First-principles data

Q: What does GGA-PBEsol give for a sheet of SnS (+1.6% uniaxial strain along a shortest lattice vector)?
A: The transverse strain in the plane is -1.143 %.

Q: What does GGA-PBE give for Al3As2Sb (space group I-4m2, #119)?
A: The hole mass (harmonic mean over directions) is 0.195 m_e, the shear modulus (Hill average) is 35.16 GPa, the Young's modulus (Hill average) is 88.29 GPa, the elastic constant C11 is 114.0 GPa and the elastic constant C12 is 23.22 GPa.

Q: What does PET-OMat-S (machine-learned potential) give for Sn3Ge4Te7 (space group C2/m)?
A: The energy of formation is -0.16 eV per atom.

Experiment gives C (Fd-3m) a smallest direct gap of 7.3 eV (diamond).
Task: estimate the HSE03 result for C (space group Fd-3m).
Answer: computed smallest direct gap 6.775 eV

When unstrained BiS2 (C2/m) is measured, the optical gap is 1.1 eV (at an unstated temperature, by UV-Vis-NIR spectroscopy).
Task: estimate the PBE+D3 result for BiS2 (bismuth disulfide) (space group C2/m, #12) (-2% biaxial strain in the (001) plane).
Answer: computed band gap 0.99 eV

Q: What does r²SCAN give for Nb2Zr2HfN5 (space group R3m, #160) (+0.5% uniaxial strain along [0001])?
A: The mean transverse strain is -0.162 %.

Task: estimate the GGA-PBE result for LuTaO4 (lutetium orthotantalate) (space group Pc, #7) (remark: doubtful: it includes the strain energy of another functional's geometry).
Answer: energy relative to the P2/c structure 30.63 meV/atom

Task: estimate the GGA-PBE result for YRbS2 (space group R-3m, #166) (remark: without LO-TO splitting).
Answer: top optical phonon 263 cm⁻¹

Q: What does SCAN give for Pt6FeMn (space group P4/mmm, #123) (+1.6% biaxial strain in the (100) plane)?
A: The density of states within about 0.2 eV of the Fermi level is 0.602 states/eV per atom, the spin polarisation near the Fermi level is 9.93 % and the largest spin moment on one atom is 4.076 μB.

Task: estimate the revPBE result for Sn2GeSiO8 (space group Cmm2, #35).
Answer: hole mass (harmonic mean over directions) 1.648 m_e

Q: What does GGA-PBE give for WNbO4 (space group Cm, #8) (remark: doubtful: it includes the strain energy of another functional's geometry)?
A: The energy of formation is -2.09 eV per atom.

Experimentally, unstrained V3O5 (C2/c) has a volume of 10.17 Å³/atom (diffraction).
Q: What does GGA-PBEsol give for high-temperature V3O5 (space group C2/c) (-1% biaxial strain in the (001) plane)?
A: The volume is 9.9 Å³ per atom.

Q: What does PET-OMat-S+D3(BJ) (machine-learned potential) give for AlGaN2 (space group P3m1, #156)?
A: The volume is 11.0 Å³ per atom.

Q: What does GGA-PBEsol give for ZrHf2GeO8 (space group P2, #3) (on the lattice of Hf2TiGeO8) (remark: doubtful)?
A: The hole mass (harmonic mean over directions) is 3.513 m_e.

Task: estimate the PET-OMat-S (machine-learned potential) result for Sn11Si (space group Cm, #8).
Answer: energy of formation 0.04 eV per atom

Task: estimate the GGA-PBEsol result for BiInAg9Au (space group Pm, #6).
Answer: mean distance from the Bi site to its 12 nearest neighbours 3.003 Å

Task: estimate the GGA-PBE result for Mn4HfCaSi4 (space group C2/m, #12) (remark: doubtful: it includes the strain energy of another functional's geometry).
Answer: energy of formation -0.46 eV per atom

In the lab, unstrained SbSBr (Pnma) shows a volume of 26.18 Å³/atom (diffraction).
Task: estimate the PBE+D3(BJ) result for SbSBr (space group Pnma) (-2% biaxial strain in the (010) plane).
Answer: volume 25.3 Å³ per atom

Q: What does GGA-PBE give for Sr2H3I (space group P-3m1, #164) (+2% uniaxial strain along [1-100])?
A: The lowest optical phonon at the zone centre (negative if imaginary) is 64.61 cm⁻¹, the mean electronic relative permittivity is 4.524 and the long-wavelength refractive index (mean over directions) is 2.127.

Task: estimate the PET-MAD-S 1.6 (machine-learned potential) result for AuAlMo2O8 (space group P2).
Answer: lowest optical phonon at the zone centre (negative if imaginary) 69.81 cm⁻¹

Q: What does revTPSS give for MgGePAs (space group R3m, #160) (remark: doubtful: it includes the strain energy of another functional's geometry)?
A: The energy of formation is -0.11 eV per atom.

Task: estimate the GGA-PBEsol result for SnCdCu2O4 (space group P-3m1, #164) (at 20 GPa).
Answer: change in volume -14.30 %

Task: estimate the rVV10 result for WNbS2Te2 (space group P3m1) (-1% uniaxial strain along [11-20]).
Answer: volume 23.1 Å³ per atom

Task: estimate the SCAN result for InAlSb2 (space group R3m) (+1.5% biaxial strain in the (0001) plane).
Answer: hole mass (harmonic mean over directions) 0.072 m_e, energy relative to the unstrained cell 4.372 meV/atom and mean in-plane stress, positive in tension 1.566 GPa

When unstrained Cr3Se4 (C2/m) is measured, the ordered moment is 3 μB (for Cr, 4.2 K, Cr II site).
Q: What does LDA give for monoclinic Cr3Se4 (+2% uniaxial strain along [010])?
A: The density of states within about 0.2 eV of the Fermi level is 0.419 states/eV per atom, the spin polarisation near the Fermi level is 52.07 %, the largest spin moment on one atom is 3.084 μB, the energy relative to the unstrained cell is 2.400 meV/atom and the uniaxial stress, positive in tension is 2.098 GPa.

Q: What does PET-MAD-S 1.6 (machine-learned potential) give for Ge3Si (space group R-3m, #166) (+1.5% biaxial strain in the (0001) plane, other dimensions held)?
A: The lowest optical phonon at the zone centre (negative if imaginary) is 53.69 cm⁻¹.

Q: What does r²SCAN give for ZnCdMg2O4 (space group Pm, #6) (+2.25% shear strain between [001] and [010])?
A: The mean electron mass is 0.26 electron masses.

Q: What does PW91 give for IrAgCu (space group P3m1) (on the lattice of CoAgCu)?
A: The density of states within about 0.2 eV of the Fermi level is 0.670 states/eV per atom.

Q: What does GGA-PBEsol give for Co2TaNb (space group P4/mmm, #123) (remark: doubtful: it includes the strain energy of another functional's geometry)?
A: The energy of formation is -0.06 eV per atom.

Task: estimate the LDA result for a two-dimensional structure of TaHf3S3Se5 (+0.5% biaxial strain in its plane).
Answer: density of states within about 0.2 eV of the Fermi level 0.291 states/eV per atom, energy relative to the unstrained cell 0.392 meV/atom and mean in-plane stress, positive in tension 0.481 N/m

Task: estimate the GGA-PBEsol result for Pt2ThSi2 (space group P4/nmm, #129) (-3% biaxial strain in the (001) plane).
Answer: computed band gap 0.00 eV

Q: What does GGA-PBE give for half-Heusler HfPtGe (space group F-43m) (remark: doubtful)?
A: The mean electron mass is 0.29 electron masses.